{"formula": "Gd2Ni2Cl", "sg": "P-6m2, hexagonal", "xc": "r²SCAN+rVV10", "cell volume per atom [Å^3/atom]": 21.0}
{"formula": "NaNi3O6", "sg": "C2/m", "xc": "r2SCAN", "cell volume per atom [Å^3/atom]": 11.5}
{"formula": "Cd2GeSiAs4", "sg": "I-4, tetragonal", "xc": "r²SCAN+rVV10", "cell volume per atom [Å^3/atom]": 24.3}
{"formula": "LaNi4Zn8", "sg": "I4/mmm", "xc": "r2SCAN", "cell volume per atom [Å^3/atom]": 14.2}
{"formula": "MnAl3", "sg": "I4/mmm", "xc": "r2SCAN", "cell volume per atom [Å^3/atom]": 14.3}
{"formula": "Fe3AlSi2", "sg": "P4/mmm, tetragonal", "xc": "r2SCAN", "cell volume per atom [Å^3/atom]": 10.5}
{"formula": "LiSc2Ir", "sg": "Fm-3m, cubic", "xc": "r2SCAN", "cell volume per atom [Å^3/atom]": 17.3}
{"formula": "Bi2Se2S", "sg": "Pnma, orthorhombic", "xc": "r²SCAN+rVV10", "cell volume per atom [Å^3/atom]": 27.1}
{"formula": "SrHgSn", "sg": "P6_3mc, hexagonal", "xc": "r²SCAN+rVV10", "cell volume per atom [Å^3/atom]": 28.6}
{"formula": "Y5Se7", "sg": "C2/m", "xc": "r²SCAN+rVV10", "cell volume per atom [Å^3/atom]": 25.7}
{"formula": "NiIrSbO6", "sg": "P42nm", "xc": "r²SCAN+U", "cell volume per atom [Å^3/atom]": 10.8}
{"formula": "Sc4MgAg3", "sg": "Pmmm, orthorhombic", "xc": "r2SCAN", "cell volume per atom [Å^3/atom]": 20.6}
{"formula": "Ti5Sn3O", "sg": "P6_3/mcm, hexagonal", "xc": "PBEsol", "cell volume per atom [Å^3/atom]": 16.2}
{"formula": "Gd7Pt2Te2", "sg": "Imm2", "xc": "r2SCAN", "cell volume per atom [Å^3/atom]": 28.3}
{"formula": "TiPdGe", "sg": "P-62m, hexagonal", "xc": "r2SCAN", "cell volume per atom [Å^3/atom]": 15.6, "experiment": "volume 15.52 Å³/atom (293 K, diffraction)"}
{"formula": "Ba4HfTi3O12", "sg": "I4mm, tetragonal", "xc": "HSE06", "cell volume per atom [Å^3/atom]": 13.2}
{"formula": "Cu2AsS3", "sg": "Cmc2_1, orthorhombic", "xc": "r2SCAN", "cell volume per atom [Å^3/atom]": 19.7}
{"formula": "CaHfBr6", "sg": "P-31m, trigonal", "xc": "r2SCAN", "cell volume per atom [Å^3/atom]": 36.9}
{"formula": "Ba4MnTiO8", "sg": "Cmmm, orthorhombic", "xc": "r²SCAN+U", "cell volume per atom [Å^3/atom]": 14.9}
{"formula": "Ba2Ag2Se3", "sg": "C2/m, monoclinic", "xc": "r²SCAN+rVV10", "cell volume per atom [Å^3/atom]": 28.0}
{"formula": "SrNi2Si", "sg": "Pmmn, orthorhombic", "xc": "r²SCAN+rVV10", "cell volume per atom [Å^3/atom]": 18.1}
{"formula": "Lu3Al", "sg": "P6_3/mmc, hexagonal", "xc": "r2SCAN", "cell volume per atom [Å^3/atom]": 24.6}
{"formula": "layered perovskite Sr2VO4", "xc": "r²SCAN+U", "cell volume per atom [Å^3/atom]": 13.3, "experiment": "volume 13.22 Å³/atom (diffraction)"}
{"formula": "PrZnGa3", "sg": "I-4m2, tetragonal", "xc": "r2SCAN", "cell volume per atom [Å^3/atom]": 19.4}